Calculated properties

Measurements on Sb2Se3 (Pnma) find a band gap of 1.2 eV (300 K). When orthorhombic Sb2Se3 (Pnma) is calculated with DD-RSH-CAM, the computed band gap is 1.3 eV.

We ran HSE06 on PtPd$_4$Mg$_5$ (P4/mmm) (applied [100]–[001] shear of +1.12%) and found that its computed band gap is 0.0 eV.

When Cd$_4$SSe$_2$Te (Pmm2) (2 GPa) is calculated with HSE06@PBE, the computed band gap is 1.2 eV.

When Cr$_2$Nb$_2$TaN$_5$ (Imm2) is calculated with HSE12, the computed band gap is 0.0 eV.

We ran PBE0 on InAl3PSb3 (R3m) and found that its computed band gap is 1.5 eV.

When silane (SiH$_4$) (I$\bar{4}$3m) (1 GPa) is calculated with r2SCAN+D3(BJ), the computed band gap is 6.9 eV.

We ran HSEsol on TiSOCl$_6$ (P$\bar{1}$) (2 GPa) and found that its computed band gap is 3.4 eV.

We ran r2SCANh on AgPt$_2$S$_4$ (P2/m) and found that its computed band gap is 1.0 eV.

Experimentally, Cu2SiS3 (Cc) has a band gap of 2.56 eV (powder). When Cu2SiS3 (Cm) is calculated with PBEsol, the computed band gap is 0.0 eV.

We ran HSE06 on LuNaTe$_2$ (P$\bar{6}$m2) and found that its computed band gap is 0.0 eV.

We ran HSE06 on YTiPt6 (P4/mmm) (+3.38% shear strain between [110] and [001]) and found that its computed band gap is 0.0 eV.

When V3Ag2 (I4/mmm) is calculated with HSE06, the computed band gap is 0.0 eV.

When MoW$_2$Se$_6$ (P$\bar{6}$m2) (1 GPa) is calculated with mTASK, the computed band gap is 1.3 eV.

We ran HSE06 on Pb$_2$CaTe$_3$ (Immm) (uniaxial strain ∥ [010]: +0.5%) and found that its computed band gap is 1.6 eV.

When CoFeRu$_4$Sc$_6$ (P4/mmm) (under uniaxial strain of +3% in the [100] direction, other dimensions fixed) is calculated with HSE06, the computed band gap is 0.0 eV.

We ran WC on NiMnZr$_6$ (I4/mmm) and found that its computed band gap is 0.0 eV.

Experimentally, unstrained AgGaS2 (I-42d) has a band gap of 2.62 eV (298 K). When chalcopyrite silver gallium sulfide (-1.6% isotropic strain within the (110) plane) is calculated with RS-DDH, the computed band gap is 2.2 eV.

We ran mBEEF on IrRh7 (Fm-3m) and found that its computed band gap is 0.0 eV.

We ran HSE06 on ZnPdO$_2$ (R$\bar{3}$m) and found that its computed band gap is 0.0 eV.

Experimentally, unstrained Cr3C2 (Pnma) has a band gap of 0 eV (metallic, no gap). When chrome carbide (Cr$_3$C$_2$) (Cmcm) ((001) biaxial strain, ε$_∥$ = +3%, ε$_⊥$ = 0) is calculated with HSE06, the computed band gap is 0.0 eV.

When C$_{20}$H$_{14}$N$_2$O$_8$ (P$\bar{1}$) (4 GPa) is calculated with DD-RSH-CAM, the computed band gap is 3.8 eV.

When GaTi$_8$N$_4$ (I4/m) is calculated with r2SCAN, the computed band gap is 0.0 eV.

We ran HSE12 on HfSrP$_2$O$_8$ (P$\bar{3}$) and found that its computed band gap is 6.5 eV.

As measured, unstrained CuInS2 (phase not stated) has a band gap of 1.55 eV (single crystal, 4.2 K, free exciton A energy plus exciton binding energy, photoluminescence). When CuAu-ordered copper indium sulfide (P$\bar{4}$m2) ((001) biaxial strain, ε$_∥$ = +1.6%, ε$_⊥$ = 0) is calculated with evGW0@r2SCAN, the computed band gap is 0.4 eV.

As measured, unstrained CuCNS (P63mc) has a band gap of 3.6 eV. When beta-CuCNS (P6$_3$mc) (applied [0001]–[11$\bar{2}$0] shear of +1.12%) is calculated with r2SCAN, the computed band gap is 2.2 eV.

When KPH (P1) (+3% uniaxial strain along [100], other dimensions held) is calculated with GW (G₀W₀@r2SCAN), the computed band gap is 3.8 eV.

When Ir$_3$Si (I4/mcm) (+1.5% isotropic strain within the (001) plane) is calculated with MS1, the computed band gap is 0.0 eV.

We ran r2SCAN+SOC on InNbScC (P$\bar{3}$m1) and found that its computed band gap is 0.0 eV.

When HfIn$_2$SiO$_7$ (Cm) (uniaxial strain ∥ [001]: -0.8%) is calculated with evGW@r2SCAN, the computed band gap is 5.5 eV.

When unstrained Si (diamond, Fd-3m) is measured, the band gap is 1.11 eV (298 K). We ran GW (G₀W₀@PBE) on silicon (Si) (C2/m) (+2.4% isotropic strain within the (010) plane) and found that its computed band gap is 1.1 eV.

We ran HSE06 on CsAs$_4$N$_3$O$_6$ (P6/mmm) and found that its computed band gap is 3.9 eV.

When Ni$_4$Ti (R$\bar{3}$m) is calculated with PBEsol, the computed band gap is 0.0 eV.